First-principles data

At the hybrid DFT (HSE06) level, Bi₁₆HgO₄₈Sr₇ (space group P3̄1m) shows a magnetization M of 0.0 Bohr magnetons per atom.
According to r²SCAN+rVV10, the (027) surface of Y7HgS5 (space group Cmcm) has a surface energy σ of 1.2 J m⁻².
According to r²SCAN+rVV10, Cu2CdSiSe4 (space group Pmn21) (temperature: 300) has a maximum directional lattice thermal conductivity at 300 K from the Boltzmann transport equation with r2SCAN of 3.18 W m-1 K-1, a direction-averaged phonon thermal conductivity of the isotopically pure crystal at 300 K from the Boltzmann transport equation with r2SCAN of 2.81 W m-1 K-1, a four-phonon scattering rate of heat-carrying phonons normalized to their total rate at 300 K (Boltzmann equation, r2SCAN functional) of 15.4 %, a phonon MFP at 50% of cumulative κ_L at 300 K from the Boltzmann transport equation with r2SCAN of 131.0 nm, a BTE-calculated LTC along the a axis at 300 K using r2SCAN of 3.01 W m-1 K-1 and a lattice contribution to the thermal conductivity along b at 300 K (Boltzmann transport, r2SCAN meta-GGA) of 2.16 W m-1 K-1.
At the the study of adsorption in HSE06 (starting from r²SCAN's structures) level, the (021) face of In₃Pd₄Sr₂ (space group Cmce) shows a HSE06 adsorption energy of H of -0.47 eV, a HSE06 adsorption energy of S of -2.074 eV and a difference in adsorption energies (H minus S) at the HSE06 level of 1.61 eV.
According to DFT (r2SCAN), FK₅La₄O₁₆Si₄ (space group I4̄) has an ε_∞ (r2SCAN) of 3.11.
At the r²SCAN, at 300 K with vibrations level, olivine-type Cd₂GeO₄ (space group Pnma) shows a mean atomic volume at T = 300 K (r²SCAN, lattice vibrations included) of 13.89 Å³ per atom. In the lab, Cd2GeO4 (Pnma) shows a volume of 13.54 Å³/atom (diffraction).
At the DFT (r2SCAN) level, the (112̄0) face of Ag₃Y₇ (space group P6₃mc) shows a surface energy σ of 1.0 J m⁻².
At the DFT (r2SCAN) level, the (130) surface of Sc7SbS5 (space group Cmcm) shows a surface energy σ of 0.7 J m⁻².
According to DFT (r2SCAN), the (001) face of Al₄Bi₂O₉ (space group Pbam) has an energy of adsorption E_ad of H bound to an anion of 0.05 eV.
At the DFT (r2SCAN) level, CaFe₃O₅ (space group Cmcm) shows a mass per unit volume of 5.06 g/cm^3, an energy relative to competing phases of 21 meV atom⁻¹ and an atomisation energy per atom of 5.35 eV per atom.
At the DFT (r2SCAN) level, KGaGeS4 (space group P21) shows a V/N of 27 Å³ per atom.
At the RPBE level, the (0001) surface of ZrGa4C4 (space group P-3m1) (remark: on the Ga side of (0001), next to C and Ga) shows a dissociative adsorption barrier of gas-phase H₂ (RPBE) of 1.352 eV, a H₂ dissociation TS energy (RPBE) of 1.35 eV and a final-state energy E_FS for H₂ dissociation (adjacent fragments, RPBE) of 0.37 eV.
According to DFT (r2SCAN), Sr2MnGaO5 (space group Ima2) has a calculated smallest valence-to-conduction band separation at the same k-point of 1.41 eV.
At the HSE06 with spin-orbit coupling level, Ca2Ge3O8 (space group C2/m) shows a calculated E_gap of 5.1 eV.
At the hybrid DFT (HSE06) level, LaO₄Ta (space group P4/nbm) shows a calculated E_gap of 5.9 eV.
At the r²SCAN+rVV10 level, alpha-GeSe (space group Pnma) shows a calculated smallest valence-to-conduction band separation at the same k-point of 1.03 eV. Experimentally, GeSe (Pnma) has a smallest direct gap of 1.21 eV (orthorhombic layered, 300 K, photoreflectance).
At the DFT (r2SCAN) level, a dilute Cd solute in fluorite-type CoSi2 (space group Fm-3m) shows a cadmium heat of solution of 2.44 eV, a Cd solution enthalpy at saturation of 2.44 eV, a ΔV per Cd atom of 10.0 Å^3 and a binding energy E_b of the Cd–vacancy pair of 1.08 eV.
According to DFT (r2SCAN), Cu₁₆Fe₇NiSe₃₂Sn₈ (space group Cm) has a V/N of 23 Å³ per atom.
At the r²SCAN+rVV10 level, wurtzite HgS shows an elongation of the equilibrium crystal habit of 1.61, a Wulff shape flatness of 1, an area-averaged γ of the equilibrium crystal shape (ECS) of 0.333 J m⁻², an energy of formation for a particle 5 nanometres in size of -0.128 eV per atom and a sphericity of the equilibrium crystal shape of 0.92.
According to r²SCAN with the RPA's correction, a neutral Pd vacancy in PdZn3 (space group I4/mmm) has a RPA-corrected palladium vacancy formation energy of 2.32 eV.
At the DFT (r2SCAN) level, the (201) surface of Ti3VC4 (space group Cmmm) shows a work function Φ of 4.2 eV.
At the DFT (r2SCAN) level, CuTaZr (space group P4/nmm) shows a magnetization M of 0.0 Bohr magnetons per atom.
According to DD-r²SCANH with spin-orbit coupling, Mg₃SeTe₂ (space group Cc) has a DD-r²SCANH direct–fundamental gap difference E_g,dir − E_g of 0.00 eV.
According to r²SCAN+rVV10, InN₂Y₃ (space group P6₃/mmc) has a magnetization M of 0.0 Bohr magnetons per atom.
According to DFT (r2SCAN), the (10-10) surface of Mg3Zr5C (space group P63/mcm) has a surface energy σ of 1.2 J m⁻².
According to hybrid DFT (HSE06), O₇P₂Zr (space group Pnnm) has a formation energy per atom of -2.8 eV per atom.
At the DFT (r2SCAN) level, the (11-23) surface of MoCr7 (space group R-3m) (no spin) shows a surface energy σ of 3.6 J m⁻².
According to DFT (r2SCAN), a neutral Mn-site vacancy in B₂Ir₅Mg₂Mn (space group P4/mbm) has a change in total supercell magnetisation on introducing a vacancy of 3.77 μB.
According to r²SCAN+U, Ba₃O₅V (space group I4/mcm) has an incompressibility of 77 GPa.
At the DFT (r2SCAN) level, Ni₅SbZn₂ (space group I4/mmm) shows an incompressibility of 177 GPa.
At the DFT (r2SCAN) level, the (100) surface of Ga2AlP3 (space group I-4m2) shows an IP of 5.7 eV.
According to r²SCAN0, Ag₈Bi₇F₃₂Os (space group C2/m) has a formation energy per atom of -2.1 eV per atom.